First-principles data

fcc Ar (space group Fm-3m)
functional: r2SCAN+D4
volume per atom: 37.6 Å³/atom

orthorhombic ruthenium antimonide (RuSb) (space group Pnma), +2.4% (010) biaxial strain
functional: DFT (PBEsol)
volume per atom: 18.2 Å³/atom
experimental value: unstrained RuSb (Pnma): volume 18.15 Å³/atom (diffraction)

orthorhombic tungsten molybdenum carbide (WMoC) (space group Pca21), uniaxially strained by +1.6% along [001]
functional: DFT (r2SCAN)
volume per atom: 12.6 Å³/atom

monoclinic PbTiAs2O8 (space group C2/m), +1.5% (010) biaxial strain
functional: DFT (PBEsol)
volume per atom: 14.3 Å³/atom

Cu4P2O9 (space group Pnma)
functional: DFT (r2SCAN)
volume per atom: 11.4 Å³/atom
experimental value: Cu4P2O9 (P-1): volume 11.25 Å³/atom (diffraction)

cubic barium cobalt niobium oxide (Ba2CoNbO6) (space group Fm-3m)
functional: hybrid DFT (HSE06)
volume per atom: 12.4 Å³/atom

cubic ruthenium platinum phosphide (RuPtP) (space group F-43m)
functional: MS1
volume per atom: 14.2 Å³/atom

tetragonal Nb-Ni compound Nb5Ni2 (space group I4/mmm), P = 8 GPa
functional: DFT (r2SCAN)
volume per atom: 15.3 Å³/atom